Simulation summary

Compound; Symmetry; System; Functional; Remark; Calculated electronic band gap [eV]; lab value
CsRb3IrCuC4; P3m1; -; GLLB-SC; -; 2.05; -
LaZn3PbSi; P63/mmc; -; PBEsol+D3(BJ); -; 0.00; -
monoclinic InGaSeTe; C2; (100) slab, film thickness 4.2 Å; PBE; -; 1.30; -
cubic Au3Zn; Pm-3m; (111) slab, film thickness 11.6 Å; PBE; -; 0.00; -
monoclinic HfO2; P21/c; (001) slab, film thickness 7.8 Å; HSE06@PBE; -; 6.06; bulk HfO2 (monoclinic, P21/c): band gap 5.7 eV
tetragonal SrCu2Sb2; P4/nmm; (100) slab, film thickness 6.8 Å; PBE; -; 0.00; bulk SrCu2Sb2 (P4/nmm): band gap 0 eV (a metal, no gap)
trigonal Cs2SnF6; P-3m1; (11-20) slab, film thickness 6.3 Å; HSE06@PBE; -; 7.71; -
tetragonal Sr2ZrSnO6; I4/m; -; HSE06; -; 5.84; -
orthorhombic ordered In0.5Al0.5P; Pmc21; (010) slab, film thickness 13.8 Å; HSE06@PBE; doubtful: the step to a band edge, which was taken from another method's bands, may not hold here; 2.13; In0.5Al0.5P (alloy, F-43m): smallest direct gap 2.61 eV (film, 6e+17 carriers per cm³, p-type cladding layer in laser structure, photoreflectance)
GeSnSiN4; Pm; -; GLLB-SC; -; 3.25; -
rhombohedral NiClI; R3m; -; HSE06; -; 2.03; -
Rh2CdSn; Fm-3m; -; PBEsol; -; 0.00; -
ordered CaSn0.5Ge0.5; -; (010)-oriented film, thickness ≈ 9 Å, indices referred to the ordered cell, Sr substituted for the outermost Ca; HSE06; -; 0.00; -
rhombohedral InScNP; R3m; (11-20) slab, film thickness 3.8 Å; PBEsol; -; 1.90; -
rhombohedral WRu; R-3m; (11-20) slab, film thickness 6.9 Å; r2SCAN+SOC; -; 0.00; bulk WRu (phase not stated): band gap 0 eV (a metal, no gap)
tetragonal PbSnTe2; P4/mmm; (110) slab, film thickness 13.0 Å; HSE06@PBE; -; 1.07; -